Simulation summary

In experiments on unstrained TaSe2 (P63/mmc), the volume is 21.58 Å³/atom (diffraction). r²SCAN+D3(BJ) predicts that tantalum diselenide (space group R-3m, #166) (uniaxial strain ε = -1.5% along [11-20]) has a volume per atom of 22.2 Å³ per atom.

GFN1-xTB (tight binding) predicts that GaIn4As3P2 (space group R3m) (at 1 GPa) has a volume per atom of 25.8 Å³ per atom.

DFT (r2SCAN) predicts that Cr2 Mo1 Nb2 Ta1 (space group Cmmm, #65) has a volume per atom of 15.4 Å³ per atom.

hybrid DFT (HSE06) gives La2 Rh1 (space group P-3m1, #164) a volume per atom of 34.9 Å³ per atom.